Calculated properties

With PET-OMAD-S (machine-learned potential), we obtain for BaSrHf₂O₆ (I4̄2m) a volume of 13.9 Å³ per atom.

With hybrid DFT (HSE06), we obtain for MgCd2MnS4 (Pm) a calculated band gap of 2.53 eV.

With LAK, we obtain for 8H-ZnS a mean electron mass of 0.21 electron masses. When ZnS (phase not stated) is measured, the electron mass is 0.28 m_e (300 K).

With PET-MAD-S 1.6+D3(BJ) (machine-learned potential), we obtain for α-cristobalite SiO2 (P41212) (-1.2% biaxial strain in the (001) plane) a volume of 13.3 Å³ per atom. As measured, unstrained SiO2 (P41212) has a volume of 14.27 Å³/atom (296 K, diffraction).